We ran HSE06@PBE on the (001) surface of BaCO3 (Pnma) (13.3 Å film) and found that its electron affinity is 0.5 eV.
We ran DFT (r2SCAN) on a (010)-oriented Al5PAs3Sb surface (Imm2, No. 44) (d_slab = 8.2 Å) and found that its electron affinity is 4.2 eV.
When a (11-20)-oriented Al2O3 surface (R-3, No. 148) (d_slab = 7.2 Å) is calculated with DFT (LDA), the electron affinity is 4.2 eV. When Al2O3 (phase not stated) is measured, the electron affinity is 1.92 eV.
We ran DFT (PBE) on a (010)-oriented monoclinic HfO2 surface (P2_1/c, No. 14) (d_slab = 10.3 Å) and found that its electron affinity is 1.8 eV. Experiment gives HfO2 (phase not stated) an electron affinity of 2.5 eV.
When a (110)-oriented Li2VO2F surface (C2/m, No. 12) (d_slab = 7.9 Å) is calculated with DFT (LDA), the electron affinity is 3.1 eV.
We ran DFT (PBEsol) on a (110)-oriented antifluorite Mg2Si surface (d_slab = 4.5 Å) and found that its electron affinity is 3.3 eV.
We ran DFT (PBE) on a neutral sulfur vacancy defect (Vac_S) in a sheet of WS2 (36-atom supercell) and found that its electron affinity is 4.3 eV.
When a (100)-oriented Mg2SnSiN4 surface (I-4, No. 82) (d_slab = 9.4 Å) is calculated with PBE+D3, the electron affinity is 4.8 eV.
When a sheet of SnSSe (Cm) (2 layers) is calculated with PBE+rVV10L (remark: doubtful), the electron affinity is 5.4 eV.
When a (100)-oriented Cd2HgSSe2 surface (Imm2, No. 44) (d_slab = 4.3 Å) is calculated with DFT (r2SCAN), the electron affinity is 4.0 eV.
When a (111)-oriented vacancy-ordered double perovskite Rb2SnBr6 surface (d_slab = 12.3 Å) is calculated with DFT (r2SCAN), the electron affinity is 4.7 eV.
When a two-dimensional (2D) nanosheet of Ga2SeS (P-3m1, No. 164) (N = 2 layers) is calculated with PBE+D3, the electron affinity is 3.9 eV.
When a (100)-oriented Zn5Se4Te surface (I-4m2, No. 119) (d_slab = 6.1 Å) is calculated with HSEsol, the electron affinity is 3.5 eV.
When a (001)-oriented rutile MgF2 surface (d_slab = 6.0 Å) is calculated with PW91, the electron affinity is 2.0 eV.
When a (10-10)-oriented Ge3Si surface (P6_3mc, No. 186) (d_slab = 10.4 Å, hydrogen termination) is calculated with HSE06@PBE, the electron affinity is 3.4 eV.
When a (11-20)-oriented wurtzite AlN surface (P6_3mc, No. 186) (d_slab = 6.3 Å) is calculated with DFT (LDA), the electron affinity is 3.4 eV. Measurements on AlN (wurtzite, P63mc) find an electron affinity of 1.9 eV (298 K).
We ran HSE06@PBE on a two-dimensional (2D) nanosheet of alpha-Hg2MoO4 (1 layer thick) and found that its electron affinity is 4.1 eV.
We ran DFT (r2SCAN) on the (11-20) surface of Sc2OSeTe (R3m) (5.5 Å film) and found that its electron affinity is 3.6 eV.
When a (100)-oriented Pb5Se3Te2 surface (C2/m, No. 12) (d_slab = 12.7 Å) is calculated with DFT (LDA), the electron affinity is 4.2 eV.
When the (11-20) surface of Al2CS (R3m) (6.9 Å film) is calculated with r2SCAN+D3(BJ), the electron affinity is 3.6 eV.
When a (11-20)-oriented CdHgSTe surface (P3m1, No. 156) (d_slab = 4.3 Å) is calculated with DFT (PBE), the electron affinity is 3.5 eV.
When a two-dimensional (2D) nanosheet of GeBi2Te4 (R-3m, No. 166) (1 layer thick) is calculated with hybrid DFT (HSE06), the electron affinity is 4.1 eV.
We ran DFT (PBEsol) on the (010) surface of GaAl2Bi3 (Imm2) (13.5 Å film) and found that its electron affinity is 4.2 eV.
We ran revPBE on a two-dimensional (2D) nanosheet of orthorhombic GeS (Pnma, No. 62) (N = 2 layers) and found that its electron affinity is 3.3 eV. As measured, GeS (Pnma) has an electron affinity of 4.11 eV (photoemission ionisation energy minus band gap).